First-principles data

Compound & Space group & System & observed & Method & Remark & Result \\
\hline
Ruddlesden–Popper Ta$_{2}$SrLi$_{2}$O$_{7}$ & I4/mmm & F at the O position (5-fold site), 1 of 14 replaced & undoped Ta2SrLi2O7 (I4/mmm): band gap 3.9 eV (powder, diffuse reflectance) & r2SCAN meta-GGA & - & computed maximum bandgap in the neighbourhood of the Fermi energy 2.880 eV; computed ε(lowest unoccupied) − ε(highest occupied) 0.000 eV \\
Y$_{2}$PtCu$_{4}$Ga$_{3}$ intermetallic & P$\bar{4}$m2 & neutral Pt antisite on the Ga site (5-fold site), pure-element reservoirs, 30-atom supercell & - & r2SCAN meta-GGA & - & defect formation enthalpy ΔH$_{f}$ -0.2 eV \\
Fe$_{3}$Co$_{2}$Ni$_{5}$ intermetallic & P3m1 & - & - & SevenNet-l3i5 (machine-learned potential) & - & E$_{form}$ 0.0 eV atom⁻¹ \\
La2Cl5At & Pm & neutral At vacancy, 32-atom cell & - & HSE06 hybrid DFT & - & total spin magnetic moment of the cell 1 μB; largest on-site spin moment 0.184 μB \\
molybdenum tungsten nickel silicide (MoWNi$_{4}$Si$_{6}$) & Pm & - & - & GGA-PBEsol & - & E$_{form}$ -0.5 eV atom⁻¹ \\
Sc$_{4}$ZrCu$_{5}$ intermetallic & P4/mmm & - & - & MACE-MPA-0 (machine-learned potential) & - & E$_{form}$ -0.2 eV atom⁻¹ \\
CaAsSe$_{3}$ & P1 & C at the As position (site 1 of 2), 1 of 6 replaced & - & GGA-PBEsol & - & energy of substitution 3.1 eV \\
europium diiodide (EuI$_{2}$) & Pnma & (100) surface plane, slab thickness = 12.1 Å & - & GGA-PBEsol & - & total magnetic moment per atom 2.3 μB per atom \\
Cd$_{2}$Zn$_{2}$SSe$_{2}$Te & Amm2 & - & - & GGA-PBEsol & - & E$_{form}$ -0.5 eV atom⁻¹ \\
CsHgFCl2 & P21/m & (010) surface, 6.7 Å film & - & sX-LDA & doubtful: it includes the strain energy of another functional's geometry & surface energy σ 0.2 J/m^2 \\
strontium magnesium zinc fluoride (SrMgZnF$_{6}$) & P312 & - & - & GGA-PBEsol & - & G$_{VRH}$ 29.04 GPa; Young's modulus E in the Hill approximation 76.94 GPa; frequency of the highest optical mode at Γ in the computed cell 444.7 cm⁻¹; SrZn$_{2}$F$_{6}$–SrMg$_{2}$F$_{6}$ mixing energy (P$\bar{3}$1m endmembers as reference) 0.234 meV/atom; Hill-averaged Poisson ratio 0.325; polycrystalline longitudinal sound velocity 5.377 km/s \\
manganese ruthenium arsenide (MnRu$_{2}$As) & Fm$\bar{3}$m & (110) surface plane, slab thickness = 8.4 Å & - & GGA-PBEsol & - & density of states N(E) averaged over approximately E$_{F}$ ± 0.2 eV 0.550 states/eV per atom; spin polarization near E$_{F}$ 30.58 %; largest on-site spin moment 3.733 μB \\
hafnium titanium vanadium germanide (HfTiV$_{2}$Ge$_{2}$) & I4mm & Nb at the Ti position, 1 of 5 replaced & - & r2SCAN meta-GGA & - & lattice parameter along the a axis 3.654 angstrom; c lattice constant 14.18 angstrom; mean dopant–neighbour distance over the 5 closest atoms 2.699 angstrom; volumetric strain based on volume per atom 0.119 % \\
AgBaSeF & P4/nmm & - & - & r2SCAN meta-GGA & - & lattice parameter along the a axis 4.354 angstrom; c lattice constant 9.485 angstrom \\
Th$_{2}$NBiS & I$\bar{4}$m2 & - & - & r2SCAN meta-GGA & - & computed bandgap energy 0.2 eV \\
Nb2Al3Pt3 & Pmmn & - & - & r2SCAN+D3(BJ) & - & E$_{form}$ -0.6 eV atom⁻¹ \\